At the PBEsol level, α-Bi$_{2}$Mg$_{3}$ (P$\bar{3}$m1) (remark: doubtful) shows a Voigt–Reuss–Hill shear modulus of 15.93 GPa, an E$_{VRH}$ of 42.23 GPa, an elastic stiffness coefficient c$_{11}$ of 64.25 GPa, an elastic stiffness coefficient c$_{12}$ of 35.51 GPa, an elastic stiffness coefficient c$_{13}$ of 22.51 GPa and an elastic stiffness coefficient c$_{33}$ of 73.03 GPa. As measured, it has a shear modulus of 13.4 GPa (resonant ultrasound spectroscopy) and a Young's modulus of 36 GPa (by resonant ultrasound spectroscopy).
At the HSE06@PBE level, rhombohedral perovskite AlBiO$_{3}$ ((0001) in-plane biaxial strain of -3%, no out-of-plane cell relaxation) shows a calculated minimum direct band gap of 3.934 eV.
According to PBEsol, tetragonal AsGa$_{4}$P$_{2}$Sb (I$\bar{4}$) (-0.8% (110) biaxial strain) (remark: doubtful) has an electron effective mass of 0.08 m0.
At the PET-MAD-S 1.6+D3(BJ) (machine-learned potential) level, rhombohedral HgS$_{3}$Se$_{2}$Zn$_{4}$ (R3m) shows a bulk modulus K of 67 GPa.